Calculated properties

With DFT-r2SCAN, we obtain for ordered K1.5Rb0.5AuSb [#6] (remark: without LO-TO splitting) a highest Γ-point phonon frequency of 177 1/cm.
Calculations on RbAgTl2BrCl3 [Pm] (on the lattice of RbKTl2BrCl3) with DFT-r2SCAN (remark: without LO-TO splitting) yield a highest Γ-point phonon frequency of 206 1/cm.
Calculations on stannite Cu2ZnGeTe4 (+1.5% uniaxial strain along [100], other dimensions held) with PET-MAD-S 1.6 (machine-learned potential) (remark: without LO-TO splitting) yield a highest Γ-point phonon frequency of 215 1/cm.
Calculations on ordered Cd0.25Hg0.75S0.25Te0.75 [#38] with Stillinger-Weber (force field) (remark: without LO-TO splitting) yield a highest Γ-point phonon frequency of 335 1/cm.
With DFT-HSE06, we obtain for TiPtHg [#129] (on the lattice of TiPtAu) (remark: without LO-TO splitting) a highest Γ-point phonon frequency of 309 1/cm.
In experiments on unstrained ZrO2 (monoclinic, P21/c), the highest zone-centre phonon is 753 cm⁻¹ (powder, Raman spectroscopy). Calculations on polar orthorhombic ZrO2 (+3.6% shear strain between [001] and [010]) with DFT-r2SCAN (remark: without LO-TO splitting) yield a highest Γ-point phonon frequency of 725 1/cm.
With rVV10, we obtain for Sn4TiS4Se6 [P3m1] (+2.25% biaxial strain in the (0001) plane, other dimensions held) (remark: without LO-TO splitting) a highest Γ-point phonon frequency of 291 1/cm.
Experiment gives unstrained SnS2 (P-3m1) a highest zone-centre phonon of 339 cm⁻¹ (single crystal, room-temperature far-infrared reflectivity). With CHGNet 0.3.0 (machine-learned potential), we obtain for SnS2 [#227] (-2.4% uniaxial strain along [001]) (remark: without LO-TO splitting) a highest Γ-point phonon frequency of 295 1/cm.
With DFT-PBEsol, we obtain for Au2CdGeSeSTe2 [Cm] (remark: without LO-TO splitting) a highest Γ-point phonon frequency of 299 1/cm.
Calculations on Zr3Ir2PdAl3 [#189] with SevenNet-l3i5 (machine-learned potential) (remark: without LO-TO splitting) yield a highest Γ-point phonon frequency of 309 1/cm.
Calculations on In3Ga4SbAs6 [#8] with DFT-PBEsol (remark: without LO-TO splitting) yield a highest Γ-point phonon frequency of 251 1/cm.
Calculations on HfTiVN3 [#156] (+1.6% biaxial strain in the (0001) plane, other dimensions held) with PET-OMat-S (machine-learned potential) (remark: without LO-TO splitting) yield a highest Γ-point phonon frequency of 537 1/cm.
With DFT-r2SCAN, we obtain for ZrIn2Ga [#139] (at 0.5 GPa) (remark: without LO-TO splitting) a highest Γ-point phonon frequency of 192 1/cm.
Calculations on 2-MnP4 [#2] (+2% biaxial strain in the (010) plane, other dimensions held) with DFT-HSE06 (remark: without LO-TO splitting) yield a highest Γ-point phonon frequency of 519 1/cm.
With DFT-r2SCAN, we obtain for PbSn2ZnS4 [#8] (-3% biaxial strain in the (100) plane) (remark: without LO-TO splitting) a highest Γ-point phonon frequency of 327 1/cm.
Calculations on ordered SrAs0.25P2.75 [#1] (on the lattice of Ba4AsP11) with PET-OMat-S (machine-learned potential) (remark: without LO-TO splitting) yield a highest Γ-point phonon frequency of 427 1/cm.
With DFT-r2SCAN, we obtain for IrCu8 [#139] (remark: without LO-TO splitting) a highest Γ-point phonon frequency of 242 1/cm.
With DFT-PBEsol, we obtain for ZnCrO4 [P2/c] (remark: without LO-TO splitting) a highest Γ-point phonon frequency of 849 1/cm.
When unstrained CsAuF6 (R-3) is measured, the highest zone-centre phonon is 640 cm⁻¹ (powder, infrared absorption). Calculations on CsAuF6 [#166] (+0.5% biaxial strain in the (0001) plane) with DFT-HSE06 (remark: without LO-TO splitting) yield a highest Γ-point phonon frequency of 641 1/cm.
With DFT-PBEsol, we obtain for In5GaAs3PSb2 [#1] (remark: without LO-TO splitting) a highest Γ-point phonon frequency of 302 1/cm.
Calculations on Mg4MnSe2Te3 [Imm2] (on the lattice of Cd4MnSe2Te3) with PET-OMat-S (machine-learned potential) (remark: without LO-TO splitting) yield a highest Γ-point phonon frequency of 275 1/cm.
With PET-MAD-S 1.6 (machine-learned potential), we obtain for Cs2AuH [#166] (remark: without LO-TO splitting) a highest Γ-point phonon frequency of 509 1/cm.
With DFT-PBEsol, we obtain for ordered Mg2.5Cd0.5Zn2Sn [#139] (+2.4% biaxial strain in the (001) plane) (remark: without LO-TO splitting) a highest Γ-point phonon frequency of 229 1/cm.
With DFT-PBEsol, we obtain for Ti3InAl2 [P4/mmm] (remark: without LO-TO splitting) a highest Γ-point phonon frequency of 318 1/cm.
With HSE12s+SOC, we obtain for SrCu2Te2 [#139] (-1.2% uniaxial strain along [100]) (remark: without LO-TO splitting) a highest Γ-point phonon frequency of 137 1/cm.
Calculations on Sc2SbSe [P4/mmm] with PET-OMAD-S (machine-learned potential) (remark: without LO-TO splitting) yield a highest Γ-point phonon frequency of 270 1/cm.
With Stillinger-Weber (force field), we obtain for Cd4Hg2STe5 [#156] (+2% biaxial strain in the (0001) plane, other dimensions held) (remark: without LO-TO splitting) a highest Γ-point phonon frequency of 297 1/cm.
With r2SCAN+D3(BJ)-ATM, we obtain for ZnAlNO [#26] (remark: without LO-TO splitting) a highest Γ-point phonon frequency of 787 1/cm.
Calculations on perovskite RbCaH3 with optB88-vdW (remark: without LO-TO splitting) yield a highest Γ-point phonon frequency of 1122 1/cm.
Calculations on GeBi2Se4 [#166] with GFN1-xTB (tight binding) (remark: without LO-TO splitting) yield a highest Γ-point phonon frequency of 212 1/cm.
Calculations on PbMg3SSe3 [#25] with DFT-r2SCAN (remark: without LO-TO splitting) yield a highest Γ-point phonon frequency of 313 1/cm.
With DFT-r2SCAN, we obtain for YV2Ga2 [#139] (remark: without LO-TO splitting) a highest Γ-point phonon frequency of 276 1/cm.